At the BEEF-vdW level, Ga2Au3Pd3 (P-62m) shows a computed E_gap of 0.00 eV.
At the HSE06+D3(BJ) level, a nanosheet of Bi2Sb2S3Se3 (Pmc2_1) (1 layer) shows a computed E_gap of 1.49 eV.
At the DFT-PBEsol level, a (100)-oriented film of Zn6Ir3Mg2 (about 9 Å thick (on the ordered crystal's own axes), with Ca for the outermost Mg) shows a computed E_gap of 0.00 eV.
At the LDA+U level, NiMnF6 (R-3) shows a computed E_gap of 2.10 eV.
At the DFT-HSE06 level, CuNiSc (Cmcm) shows a computed E_gap of 0.00 eV.
At the HISS level, the (101) surface of Co4Mn (I4/m) (8.7 Å film) shows a computed E_gap of 0.00 eV.
According to DFT-PBEsol, Ca6Sb5P (P31m) has a computed E_gap of 0.00 eV.
According to HISS, the (010) surface of Al2In4Sr3 (C2/m) (7.3 Å film) has a computed E_gap of 0.00 eV.
According to DFT-r2SCAN, AgPdMgSr (R3m) has a computed E_gap of 0.00 eV.
At the DFT-HSE06 level, the (100) surface of Sn2PdLa (Cmcm) (9.0 Å film) shows a computed E_gap of 0.00 eV.
According to DFT-HSE06, the (100) surface of Bi2RbCsS4 (C2) (19.6 Å film) has a computed E_gap of 2.54 eV.
At the DFT-r2SCAN level, the (11-20) surface of Bi2AgNi (P-3m1) (12.9 Å film) shows a computed E_gap of 0.00 eV.
At the r2SCAN+D3(BJ)-ATM level, Al3GaN3As (P3m1) shows a computed E_gap of 0.00 eV.
At the DFT-HSE06 level, the (010) surface of Sr2PdO4 (Pbam) (14.6 Å film) shows a computed E_gap of 2.30 eV.
According to DFT-HSE06, the (010) surface of ScLaC (Pmmn) (13.7 Å film) has a computed E_gap of 0.00 eV.
According to DFT-r2SCAN, the (110) surface of L21 InAu2Y (4.9 Å film) has a computed E_gap of 0.00 eV.
At the HISS level, a (10-10)-oriented film of Zn2Ni6Ge (about 12 Å thick (on the ordered crystal's own axes), with Pd for the outermost Ni) shows a computed E_gap of 0.00 eV.
According to DFT-PBEsol, a (100)-oriented film of IrZrSi (about 13 Å thick, with Ge for the outermost Si) has a computed E_gap of 0.00 eV.
At the optB86b-vdW level, ScCaB4 (P6/mmm) shows a computed E_gap of 0.00 eV.
At the DFT-r2SCAN level, CuScSr2O6 (Fm-3m) shows a computed E_gap of 0.00 eV.
According to rVV10, a nanosheet of TaHf2Se4Te2 (C2/m) (2 layers) has a computed E_gap of 0.00 eV.
At the DFT (LDA) level, the (110) surface of Al3CuFe2 (P4/mmm) (6.1 Å film) shows a computed E_gap of 0.00 eV.
According to optB88-vdW, the (100) surface of TiNb2As (I-4) (10.2 Å film) has a computed E_gap of 0.00 eV.
According to r2SCAN+D3(BJ)-ATM, CuAg3 (R-3m) has a computed E_gap of 0.00 eV.
According to DFT-HSE06, Hf3Co2Si4 (C2/m) has a computed E_gap of 0.00 eV.
At the HSE03+SOC level, ZnAuPtPd (I4/mmm) shows a computed E_gap of 0.00 eV.
According to PBEsol+DMFT, Bi2FeF8 (C2/m) has a computed E_gap of 3.13 eV.
At the DFT-HSE06 level, the (11-20) surface of Ti2GaC MAX phase (P63/mmc) (7.6 Å film) shows a computed E_gap of 0.00 eV.
At the DFT-PBEsol level, the (11-20) surface of C40 NbSi2 (P6_422) (6.4 Å film) shows a computed E_gap of 0.00 eV. Experiment gives bulk NbSi2 (P6222) a band gap of 0 eV (a metal, no gap).
At the DFT-r2SCAN level, the (110) surface of In5NiCo4 (P4/mmm) (8.7 Å film) shows a computed E_gap of 0.00 eV.
At the DFT-HSE06 level, Ni2PtW (I-4m2) shows a computed E_gap of 0.00 eV.
At the DFT-PBEsol level, Ag4TeSe3S2 (Cm) shows a computed E_gap of 0.00 eV.